compound & space group & case & theory & result & experiment \\
\hline
Sc$_{2}$In$_{3}$YN$_{6}$ & No. 156 & - & r2SCAN meta-GGA & cell parameter a 3.310 Å; c-axis length 15.92 Å; calculated density 6.676 g/cm^3; avg. NN distance r$_{NN}$ 2.316 Å & - \\
C$_{20}$H$_{10}$N$_{4}$S$_{2}$ & No. 2 & at p = 2 GPa & r2SCAN+D3(BJ) & cell parameter a 3.582 Å; b 6.863 Å; c-axis length 14.64 Å; calculated density 1.723 g/cm^3; avg. NN distance r$_{NN}$ 1.200 Å; min. H–1NN distance 1.026 Å & - \\
kesterite Cu$_{2}$ZnGeTe$_{4}$ & - & - & r2SCAN meta-GGA & cell parameter a 6.023 Å; c-axis length 11.99 Å; calculated density 5.921 g/cm^3; avg. NN distance r$_{NN}$ 2.579 Å; min. Cu–1NN distance 2.554 Å; maximum distance from Cu to its first-shell neighbors 2.580 Å & Cu2ZnGeTe4 (stannite, I-42m): density = 6.067 g/cm³ (300 K, X-ray) \\
YGaI$_{2}$Cl$_{2}$ & No. 2 & +2% (001) biaxial strain & r2SCAN+rVV10 & cell parameter a 7.970 Å; b 8.201 Å; c-axis length 8.352 Å; calculated density 3.737 g/cm^3; avg. NN distance r$_{NN}$ 2.819 Å; min. Ga–1NN distance 2.932 Å & - \\
TiSnPtS6 & P3m1 & -1.6% biaxial strain in the (0001) plane & r2SCAN+rVV10 & cell parameter a 3.490 Å; c-axis length 17.21 Å; calculated density 5.067 g/cm^3; avg. NN distance r$_{NN}$ 2.448 Å; min. S–1NN distance 2.377 Å; maximum distance from S to its first-shell neighbors 2.527 Å & - \\
Sr$_{2}$PtPd$_{3}$Ga$_{4}$ & No. 115 & - & r2SCAN meta-GGA & cell parameter a 4.420 Å; c-axis length 10.20 Å; calculated density 8.072 g/cm^3; avg. NN distance r$_{NN}$ 2.706 Å & - \\
YPt2Ge2 & P4/nmm & at 3 GPa & DFT (PBEsol) & cell parameter a 4.061 Å; c-axis length 10.71 Å; calculated density 11.74 g/cm^3; avg. NN distance r$_{NN}$ 2.575 Å; min. Y–1NN distance 3.070 Å; maximum distance from Y to its first-shell neighbors 3.441 Å & - \\
Nd2Ru2Al & Immm & at 5 GPa & DFT (PBEsol) & cell parameter a 4.065 Å; b 5.745 Å; c-axis length 8.065 Å; calculated density 9.128 g/cm^3; avg. NN distance r$_{NN}$ 2.648 Å; mean bond length between the Ru site and its 10 nearest neighbours 2.822 Å & - \\
InZnI3 & C2/m & - & r2SCAN+rVV10 & cell parameter a 13.01 Å; b 10.45 Å; c-axis length 5.614 Å; calculated density 4.883 g/cm^3; avg. NN distance r$_{NN}$ 2.736 Å; angle between the a and c axes of the conventional cell 90.22 deg & - \\
paraelectric BaAl$_{2}$O$_{4}$ & - & -1.2% (0001) biaxial strain & HSE06 hybrid DFT & cell parameter a 5.147 Å; c-axis length 8.935 Å; calculated density 4.137 g/cm^3; avg. NN distance r$_{NN}$ 1.905 Å; min. Al–1NN distance 1.744 Å; maximum distance from Al to its first-shell neighbors 1.744 Å & unstrained BaAl2O4 (P63): density = 3.99 g/cm³; unstrained BaAl2O4 (P6322): a = 5.224, c = 8.777 Å (diffraction) \\
WMo2VSe8 & P3m1 & - & rVV10 & cell parameter a 3.360 Å; c-axis length 26.11 Å; calculated density 6.886 g/cm^3; avg. NN distance r$_{NN}$ 2.559 Å & - \\
Pt$_{3}$TeS$_{3}$Se$_{2}$ & No. 156 & -1% (0001) biaxial strain & r2SCAN+D3(BJ) & cell parameter a 3.662 Å; c-axis length 15.59 Å; calculated density 8.872 g/cm^3; avg. NN distance r$_{NN}$ 2.464 Å; min. Pt–1NN distance 2.425 Å; maximum distance from Pt to its first-shell neighbors 2.601 Å & - \\